First-principles data

When chalcopyrite-type LiPN2 (+2% uniaxial strain along [100]) is calculated with r2SCAN meta-GGA, the calculated smallest valence-to-conduction band gap at the same k-point is 5.345 eV. When rock salt PbSe (Fm-3m, No. 225) is calculated with WC, the calculated smallest valence-to-conduction band gap at the same k-point is 0.162 eV. In the lab, it shows a smallest direct gap of 0.29 eV (rocksalt, 300 K). When SnSi5 (I-4m2, No. 119) is calculated with B3LYP, the calculated smallest valence-to-conduction band gap at the same k-point is 1.601 eV. When dolomite-type CdMgC2O6 (R-3, No. 148) is calculated with DFT (PBE), the calculated smallest valence-to-conduction band gap at the same k-point is 4.373 eV. We ran HSE06@PBE on InAlO3 (R3m, No. 160) (-1.5% biaxial strain in the (0001) plane, other dimensions held) and found that its calculated smallest valence-to-conduction band gap at the same k-point is 4.447 eV. We ran WC on InBN2 (P-4m2) (+1% biaxial strain in the (110) plane) and found that its calculated smallest valence-to-conduction band gap at the same k-point is 0.753 eV. When stishovite (SiO2) (P42/mnm, No. 136) (at 2 GPa) is calculated with GW (G0W0@PBEsol), the calculated smallest valence-to-conduction band gap at the same k-point is 8.374 eV. In the lab, SiO2 (P42/mnm) at ambient pressure shows an optical gap of 8.75 eV (single crystal, 290 K, optical absorption threshold). When Ca3NSb (Pm-3m, No. 221) (+3.6% uniaxial strain along [001]) is calculated with HSE06 hybrid DFT, the calculated smallest valence-to-conduction band gap at the same k-point is 1.018 eV. When AlBN2 (P3m1, No. 156) (-2.4% biaxial strain in the (10-10) plane) is calculated with HSE06 hybrid DFT, the calculated smallest valence-to-conduction band gap at the same k-point is 6.614 eV. When marcasite FeS2 is calculated with r2SCAN meta-GGA, the calculated smallest valence-to-conduction band gap at the same k-point is 1.661 eV. When B4 ZnO is calculated with WC, the calculated smallest valence-to-conduction band gap at the same k-point is 0.900 eV. When it is measured, the band gap is 3.3 eV (298 K). When TiSiC2 (P-4m2, No. 115) (-1% biaxial strain in the (110) plane) is calculated with DFT (PBEsol), the calculated smallest valence-to-conduction band gap at the same k-point is 0.415 eV.